First-principles data

crystal; space group; system; theory; remark; result; observed
PdNiGeSi; Pmc21; -; PBE; -; "lattice parameter a 3.469 Å; unit-cell parameter b 6.062 Å; cell length c 5.480 Å; D_calc 7.662 g/cm3; avg. NN distance r_NN 2.374 Å; minimum interatomic distance 2.355 Å"; -
Au2AgSn; Fm-3m; -; r²SCAN; -; "lattice parameter a 6.760 Å; D_calc 13.34 g/cm3; avg. NN distance r_NN 2.927 Å; average distance d_avg from Au to the 8 nearest atoms 2.927 Å"; -
ZrTi2N3; P-3m1; Ta substituting for Zr, 1 in 4; r²SCAN; -; "lattice parameter a 3.073 Å; cell length c 7.532 Å; average nearest-neighbor distance at the 6-coordinate dopant site 2.207 Å; per-atom volume change ΔV/V_0 -1.108 %"; -
Au2CuSn3; P-6m2; -; r²SCAN; -; "lattice parameter a 4.291 Å; cell length c 16.19 Å; D_calc 10.47 g/cm3; avg. NN distance r_NN 2.716 Å; average distance d_avg from Cu to the 8 nearest atoms 2.697 Å"; -
wurtzite aluminum nitride; -; Ga atom occupying an Al lattice site, 1 in 36; r²SCAN; -; "lattice parameter a 3.109 Å; cell length c 4.985 Å; average nearest-neighbor distance at the 4-coordinate dopant site 1.942 Å; per-atom volume change ΔV/V_0 0.260 %"; -
ZnHfO3; R3c; -; PBEsol; -; "lattice parameter a 5.264 Å; cell length c 14.27 Å; D_calc 8.492 g/cm3; avg. NN distance r_NN 2.003 Å; average distance d_avg from Hf to the 6 nearest atoms 2.079 Å"; -
Ga4Al2P5As; Cm; Sn substituting for Ga (site 1 of 4), 25% Sn; PBEsol; -; "lattice parameter a 14.52 Å; unit-cell parameter b 3.920 Å; cell length c 9.445 Å; average nearest-neighbor distance at the 4-coordinate dopant site 2.571 Å; per-atom volume change ΔV/V_0 5.088 %"; -
BaSrF2ClI; Pm; -; PBEsol; -; "lattice parameter a 7.999 Å; unit-cell parameter b 4.269 Å; cell length c 8.562 Å; D_calc 4.831 g/cm3; avg. NN distance r_NN 2.753 Å; lattice parameter β (conventional cell) 90.05 deg"; -
Mg5In; P-62m; Si atom occupying an In lattice site, 1 in 6; r²SCAN; -; "lattice parameter a 5.476 Å; cell length c 5.097 Å; average nearest-neighbor distance at the 12-coordinate dopant site 3.093 Å; per-atom volume change ΔV/V_0 -1.340 %"; -
MgZnSiO4; Imma; B substituting for Si, 1 in 8; r²SCAN; -; "lattice parameter a 5.754 Å; unit-cell parameter b 5.765 Å; cell length c 8.272 Å; average nearest-neighbor distance at the 6-coordinate dopant site 1.853 Å; per-atom volume change ΔV/V_0 0.123 %"; -
ordered GaAs0.8Sb0.2; Cm; -; LDA; -; "lattice parameter a 6.986 Å; unit-cell parameter b 4.034 Å; cell length c 16.64 Å"; -
Na2PdC2; P-3m1; -; r²SCAN; -; "lattice parameter a 4.432 Å; cell length c 5.244 Å; D_calc 3.285 g/cm3; avg. NN distance r_NN 1.946 Å; minimum interatomic distance 1.262 Å"; a = 4.464 Å (powder diffraction)
Sn6As3I2Cl; C2/m; -; PBE; -; "lattice parameter a 7.487 Å; unit-cell parameter b 12.99 Å; cell length c 7.944 Å"; -
FeCo3; P-6m2; Ga atom occupying a Fe lattice site, 1 in 9; PBEsol; -; "lattice parameter a 2.463 Å; cell length c 8.049 Å; average nearest-neighbor distance at the 12-coordinate dopant site 2.493 Å; per-atom volume change ΔV/V_0 0.579 %"; -
vacancy-ordered double perovskite cesium hexachlorotungstate(IV); -; O atom occupying a Cl lattice site, 1 in 24; PBEsol; -; "lattice parameter a 10.14 Å; average distance from the dopant atom to the nearest neighboring atom 1.724 Å; per-atom volume change ΔV/V_0 0.034 %"; -
SnSb2Te4; C2/m; -; r²SCAN; doubtful: the cells may differ in a second way, such as a distortion that only some of them made, so their differences needn't come from the stated change; "lattice parameter a 7.713 Å; unit-cell parameter b 4.302 Å; cell length c 13.74 Å; D_calc 6.479 g/cm3; avg. NN distance r_NN 2.961 Å; average distance d_avg from Sn to the 6 nearest atoms 3.081 Å"; SnSb2Te4 (trigonal, R-3m): density = 6.493 g/cm³ (calculated from lattice parameters)
rocksalt silver chloride; -; -; PBE; -; "lattice parameter a 5.605 Å; D_calc 5.407 g/cm3; avg. NN distance r_NN 2.802 Å; minimum interatomic distance 2.802 Å"; a = 5.54 Å, density = 5.6 g/cm³ (cerargyrite)
Hf2ZrTa3N6; P3m1; P atom occupying a N lattice site (site 6 of 6), 1 in 24; r²SCAN; -; "lattice parameter a 3.064 Å; cell length c 16.77 Å; average nearest-neighbor distance at the 6-coordinate dopant site 2.373 Å; per-atom volume change ΔV/V_0 2.168 %"; -
Mg2SnBr6; -; isolated sheet; PBE; -; "lattice parameter a 3.997 Å; unit-cell parameter b 21.38 Å; thickness d from the bottommost to the topmost atom 3.280 Å"; -
Mg2CdAs2; P-4m2; Ag substituting for Mg, 12.5% Ag; PBE; -; "lattice parameter a 3.919 Å; cell length c 7.180 Å; average nearest-neighbor distance at the 11-coordinate dopant site 3.104 Å; per-atom volume change ΔV/V_0 -0.294 %"; -
ordered Mg0.5Zn0.5O; Cm; Fe atom occupying a Zn lattice site (site 2 of 4), 12.5% Fe; PBE; -; "lattice parameter a 21.67 Å; unit-cell parameter b 3.310 Å; cell length c 5.693 Å; average nearest-neighbor distance at the 4-coordinate dopant site 2.002 Å; per-atom volume change ΔV/V_0 0.241 %"; -
CdZnSiO4; I212121; Sb substituting for Si, 1 in 4; PBEsol; -; "lattice parameter a 6.852 Å; unit-cell parameter b 7.251 Å; cell length c 7.424 Å; average nearest-neighbor distance at the 4-coordinate dopant site 1.959 Å; per-atom volume change ΔV/V_0 5.074 %"; -
Mg2CdZnS4; R3m; Br substituting for S (next to 3 Mg and 1 Zn), 1 in 16; r²SCAN; -; "lattice parameter a 4.018 Å; cell length c 39.52 Å; average nearest-neighbor distance at the 4-coordinate dopant site 2.743 Å; per-atom volume change ΔV/V_0 2.356 %"; -
La2BiO2; I4/mmm; -; r²SCAN; -; "lattice parameter a 4.074 Å; cell length c 14.23 Å"; a = 4.084 Å (powder)